First-principles data

Formula  Symmetry  Case  Functional  Remark  Result  observed
rhombohedral Cu1 Ti1 W2  #160  -  LDA  -  computed bandgap energy 0.00 eV  -
hexagonal Nb1 Se4 W1  #187  -  r2SCAN+rVV10  -  E_f -0.79 eV per atom  -
Al2PSb  R3m  at 4 GPa  PBEsol  doubtful: the gap is so narrow that the bands may be inverted  effective mass of electrons 0.32 mₑ  -
monoclinic Al4 S1 Se1 Te2  #6  (100) in-plane biaxial strain of +1%  PBE  -  effective mass of electrons 0.56 mₑ  -
orthorhombic Hf2 N4 W1 Zr1  #65  -  PET-OMat-S (machine-learned potential)  without LO-TO splitting  maximum zone-center phonon frequency (no LO-TO splitting) 538 cm⁻¹  -
rutile titanium(IV) oxide  #136  -  PBE  -  cell volume per atom 10.7 Å3/atom  volume = 10.40 Å³/atom (diffraction)
α-elemental tin  #227  -  PBE  -  polycrystalline Poisson's ratio ν (Hill average) 0.259; empirical-model Hv 3.186 GPa; polycrystalline longitudinal elastic wave velocity vl 3.465 km/s; shear sound speed (polycrystalline) 1.977 km/s; Debye temperature (elastic) 197.2 K  Debye temperature = 210 K (gray); Sn (I41/amd): Poisson's ratio = 0.36, longitudinal speed of sound = 3.32 km/s (293 K, isotropic solid), transverse speed of sound = 1594 m/s (293 K); Sn (body-centred tetragonal, I41/amd): Vickers hardness = 5.2 kgf/mm²
Pt6SbP  I4mm  -  PBE  -  E_f -0.11 eV per atom  -